We ran r2SCAN+rVV10 on Heusler InNi2U ((001)-plane biaxial strain: +3.6%) and found that its V/N is 17.1 Å³ per atom.
We ran TPSS on HgZnMg4As4 (space group P3m1) (uniaxial strain ∥ [0001]: -3%) and found that its V/N is 20.8 Å³ per atom.
We ran r²SCAN on PtCo5Al6 (space group Cmmm) (at 2 GPa) and found that its V/N is 11.8 Å³ per atom.
When Mg4CaBaP4 (space group Cmme) is calculated with r²SCAN, the V/N is 22.9 Å³ per atom.
We ran MEAM (force field) on Ni15Fe4Mn (space group P4/mmm) and found that its V/N is 11.2 Å³ per atom.
We ran r²SCAN on C4H10Cl2N6O4Zn (space group P21/c) (at 8 GPa) and found that its V/N is 8.4 Å³ per atom. Experiment gives C4H10Cl2N6O4Zn (P21/c) at ambient pressure a volume of 10.23 Å³/atom (diffraction).
We ran PET-OMAD-S (machine-learned potential) on Zn2CdSeTe2 (space group P3m1) and found that its V/N is 28.1 Å³ per atom.
We ran AM05 on LiCa2AgCl6 (space group R3) and found that its V/N is 24.5 Å³ per atom.
We ran SevenNet-0 (machine-learned potential) on TaWGe2Si2 (space group C2/m) (at 2.5 GPa) and found that its V/N is 15.0 Å³ per atom.
When Ni2CrMn5Mo4 (space group C2/m) is calculated with DFT-LDA, the V/N is 11.7 Å³ per atom.
We ran GGA-PBEsol on CrKF2Cl2 (space group P4/mmm) (remark: not the ground state) and found that its V/N is 19.4 Å³ per atom.
When VSiGe (space group P3112) is calculated with PET-OMat-S (machine-learned potential), the V/N is 13.8 Å³ per atom.
We ran GGA-PBEsol on GaCo4Sc5 (space group P4/mmm) (uniaxial strain ∥ [100]: +1.6%) and found that its V/N is 15.4 Å³ per atom.
When YGdO4 (space group C2/m) (C2/m ordered phase, 64% dissimilar pairs) is calculated with MACE-MPA-0 (machine-learned potential), the V/N is 13.5 Å³ per atom.
We ran MACE-MPA-0 (machine-learned potential) on Al2Co4MoTa (space group P4/mmm) ((001)-plane biaxial strain: +1.5%) and found that its V/N is 12.8 Å³ per atom.
When CuPo (space group F-43m) is calculated with HSE, the V/N is 27.9 Å³ per atom.